Task: estimate the DFT-PBEsol result for neutral He_i in orthorhombic YLuS3 in Cmcm (30-site supercell, all Δμ = 0 relative to the elemental phases).
Answer: formation energy E_f 1.20 eV

Task: estimate the hybrid DFT (HSE06) result for neutral V_Hf (16-fold site) in monoclinic Hf2RuSi2 in C2/m (simulation box of 30 atoms).
Answer: electronic density of states near the Fermi level (within about 0.4 eV) 0.375 states/eV per atom

Task: estimate the SG4 result for a neutral Al vacancy in La2CuAl3 in P63/mmc (36-atom cell, from the pure elements) (remark: doubtful: it includes the strain energy of another functional's geometry).
Answer: formation energy E_f 2.17 eV

Q: What does hybrid DFT (HSE06) give for the (010) surface plane of orthorhombic IrPdGe2 in Pmn21 (film 11.1 angstroms in thickness) (remark: doubtful: it includes the strain energy of another functional's geometry)?
A: The E_surf is 2.04 J/m2.

Task: estimate the PET-OMAD-S (machine-learned potential) result for InGa3Al4Sb7As in P1.
Answer: incompressibility 49 GPa

Task: estimate the hybrid DFT (HSE06) result for neutral V_Y in a sheet of YInI6 (32-site supercell, all Δμ = 0 relative to the elemental phases).
Answer: formation energy E_f 8.89 eV

Q: What does DFT-PBEsol give for trigonal Cs3F2Cl in P-3m1?
A: The Hill-averaged shear modulus G_H is 8.87 GPa, the E_VRH is 23.30 GPa, the elastic modulus C11 is 30.35 GPa, the elastic modulus C12 is 14.37 GPa and the elastic modulus C13 is 16.84 GPa.

Q: What does BLYP give for P_O (3-fold site) in orthorhombic silver aluminium oxide (1 in every 16 substituted)?
A: The net spin magnetic moment per cell is 1 μB and the maximum site-projected spin moment is 0.191 μB.

Task: estimate the hybrid DFT (HSE06) result for neutral V_N in hexagonal Ti4InBiN2 in P-6m2 (32-site supercell, all Δμ = 0 relative to the elemental phases) (remark: doubtful: it includes the strain energy of another functional's geometry).
Answer: formation energy E_f 4.39 eV

Task: estimate the hybrid DFT (HSE06) result for hexagonal Mn4AuSiC2 in P-6m2.
Answer: electronic density of states near the Fermi level (within about 0.4 eV) 0.269 states/eV per atom, spin polarization ratio near the Fermi energy -4.05 % and maximum site-projected spin moment 3.089 μB

Q: What does DFT (r2SCAN) give for orthorhombic ScPd4Au in Cmmm?
A: The ΔH_f is -0.63 eV per atom.

Q: What does r2SCAN+D4 give for a sheet of monoclinic cupric sulfate (CuSO4) in P21/m (N = 2 layers) (remark: not the ground state; doubtful)?
A: The harmonic mean of the directional hole effective masses is 3.370 m₀.

Task: estimate the DFT (r2SCAN) result for the (001) surface plane of orthorhombic HfAs in Cmcm (film 10.9 angstroms in thickness).
Answer: mean nearest-neighbor separation 2.689 angstrom, film thickness t from the outermost nuclear positions 8.934 angstrom and smallest interatomic separation 2.572 angstrom

Task: estimate the hybrid DFT (HSE06) result for Rb at the K position in KGaH in C2/m, no. 12 (1 in 24) (remark: doubtful: it includes the strain energy of another functional's geometry).
Answer: substitutional energy -0.12 eV

Task: estimate the DFT (r2SCAN) result for the (110) surface plane of orthorhombic Ni3Sn2Sb in Cmcm (film 17.7 angstroms in thickness).
Answer: vacuum work function 4.62 eV

Task: estimate the rev-vdW-DF2 result for hexagonal Pd6Ge2As in P-62m.
Answer: electronic density of states near the Fermi level (within about 0.2 eV) 0.203 states/eV per atom

Task: estimate the HSE06+D3 result for monoclinic ordered HfS1.5Te0.5 in Pm.
Answer: calculated lowest direct bandgap 0.690 eV

Task: estimate the DFT (r2SCAN) result for Ge_As in orthorhombic CaAgAsO4 in Cmcm (1 in every 4 substituted).
Answer: lattice constant a 5.890 angstrom, lattice parameter b 9.352 angstrom, c 6.996 angstrom, mean distance between the dopant and its 4 nearest neighbours 1.757 angstrom and change in average atomic volume -0.708 %

Task: estimate the DFT-PBEsol result for Ag2CdSnTe3Se in Cm.
Answer: calculated E_gap 0.00 eV

Q: What does PET-OMat-S (machine-learned potential) give for the (001) surface plane of monoclinic SrCaAg in C2/m (film 7.2 angstroms in thickness)?
A: The E_surf is 0.38 J/m2.

Q: What does vdW-DF2 give for In3Al2PSb4 in R3m?
A: The calculated E_gap (HOMO-LUMO) is 0.000 eV.

Task: estimate the DFT (r2SCAN) result for the (010) surface plane of orthorhombic Mn2HfWO8 in Cmmm (film 7.0 angstroms in thickness) (remark: not the ground state).
Answer: net magnetic moment μ 0.67 Bohr magnetons per atom

Task: estimate the DFT-PBEsol result for monoclinic Ti2Se in C2/m.
Answer: ΔH_f -0.85 eV per atom

Q: What does hybrid DFT (HSE06) give for Cd_Zn in monoclinic Ba2ZnO2Cl2 in C2/m (1 in every 6 substituted)?
A: The lattice constant a is 11.77 angstrom, the lattice parameter b is 4.173 angstrom, the c is 7.873 angstrom, the mean distance between the dopant and its 2 nearest neighbours is 2.003 angstrom and the change in average atomic volume is 0.693 %.

Task: estimate the DFT-PBEsol result for CsHg2TlTe4 in I222.
Answer: median optical excitation energy 2.905 eV

Q: What does DFT (r2SCAN) give for the (110) surface plane of full-Heusler Sr2AuBi (film 13.9 angstroms in thickness)?
A: The VBM depth below vacuum is 3.22 eV.

Q: What does MACE-MPA-0 (machine-learned potential) give for a neutral Ta vacancy in ZnTa2N4 in Fd-3m (28-atom cell, from the pure elements)?
A: The formation energy E_f is 9.66 eV.

Q: What does rMS-RPBEl give for the (010) surface plane of orthorhombic V3Al in Cmmm (film 8.5 angstroms in thickness) (remark: doubtful: it includes the strain energy of another functional's geometry)?
A: The E_surf is 2.02 J/m2.

Task: estimate the DFT-PBEsol result for trigonal Mg3Au in P31m.
Answer: lattice constant a 8.048 angstrom and c 8.456 angstrom

Q: What does hybrid DFT (HSE06) give for the (100) surface plane of monoclinic In6PSb5 in C2 (film 13.6 angstroms in thickness) (remark: doubtful: it includes the strain energy of another functional's geometry)?
A: The E_surf is 0.41 J/m2.

Q: What does HISS give for the (100) surface plane of monoclinic Hf5C4N in C2/m (film 9.4 angstroms in thickness)?
A: The vacuum work function is 4.20 eV.

Task: estimate the DFT-PBEsol result for monoclinic molybdenum diarsenide (MoAs2) in C2/m.
Answer: cell volume per atom 16.6 Å³ per atom
Experimentally, MoAs2 (C2) has a volume of 16.77 Å³/atom (diffraction).